DFT results

* LuO8V2Y (I-4m2): DFT (PBE) lattice parameter a 7.099 Å, c 6.268 Å, crystallographic density D_x 5.192 g cm⁻³, mean nearest-neighbour (NN) spacing 1.810 Å, shortest bond length from O to its first coordination sphere 1.714 Å, maximum first-shell bond length around oxygen 1.718 Å
* Br2CdP2Y2 (R3m): r2SCAN meta-GGA lattice parameter a 8.246 Å, c 20.99 Å, crystallographic density D_x 4.126 g cm⁻³, mean nearest-neighbour (NN) spacing 2.668 Å
* HfMoO5 (Pm), -1.5% uniaxial strain parallel to [100]: DFT (PBE) lattice parameter a 3.905 Å, cell parameter along the b axis 3.799 Å, c 6.609 Å, crystallographic density D_x 6.078 g cm⁻³, mean nearest-neighbour (NN) spacing 1.891 Å, shortest bond length from O to its first coordination sphere 1.771 Å
* Al2BiLuO6 (R3), (0001) plane strained biaxially by +1.2%: DFT (PBE) lattice parameter a 5.406 Å, c 13.11 Å, crystallographic density D_x 8.015 g cm⁻³, mean nearest-neighbour (NN) spacing 2.001 Å, shortest bond length from Al to its first coordination sphere 1.903 Å, maximum first-shell bond length around aluminum 1.999 Å
* ReS2Se2W (P-6m2): PBE+D3(BJ) lattice parameter a 3.156 Å, c 12.64 Å, crystallographic density D_x 9.018 g cm⁻³, mean nearest-neighbour (NN) spacing 2.473 Å
* YScGaN3 (Cm), -2% biaxial strain in the (001) plane: DFT (PBEsol) lattice parameter a 14.04 Å, cell parameter along the b axis 3.145 Å, c 6.408 Å, crystallographic density D_x 5.908 g cm⁻³, mean nearest-neighbour (NN) spacing 2.139 Å, shortest bond length from Ga to its first coordination sphere 2.010 Å
* La2MnO6Ti (Fm-3m): DFT-LDA lattice parameter a 7.604 Å, crystallographic density D_x 7.200 g cm⁻³, mean nearest-neighbour (NN) spacing 2.046 Å
* ordered Hf0.5Zr0.5Si (Pmc21), (010) plane strained biaxially by +1.6%: DFT (PBE) lattice parameter a 3.858 Å, cell parameter along the b axis 5.243 Å, c 7.073 Å, crystallographic density D_x 7.566 g cm⁻³, mean nearest-neighbour (NN) spacing 2.614 Å, shortest bond length from Hf to its first coordination sphere 2.732 Å
* SbFeO3 (R3m): r2SCAN meta-GGA lattice parameter a 5.633 Å, c 7.121 Å, crystallographic density D_x 5.745 g cm⁻³, mean nearest-neighbour (NN) spacing 1.940 Å, shortest bond length from Fe to its first coordination sphere 1.918 Å, maximum first-shell bond length around iron 1.918 Å
* Mo3Sb7 (trimolybdenum heptaantimonide) (Im-3m): r2SCAN meta-GGA lattice parameter a 9.621 Å, crystallographic density D_x 8.503 g cm⁻³, mean nearest-neighbour (NN) spacing 2.812 Å [lab value: a = 9.559 Å (cubic Ir3Ge7-type, single crystal, X-ray diffraction)]
* Co2MoO8V (C2/m): PBE+U lattice parameter a 9.490 Å, cell parameter along the b axis 8.793 Å, c 7.733 Å, conventional-cell β 113.5 deg
* TaS2, sheet: DFT (PBEsol) lattice parameter a 3.328 Å, mean nearest-neighbour (NN) spacing 2.459 Å, thickness between the outermost atoms 3.068 Å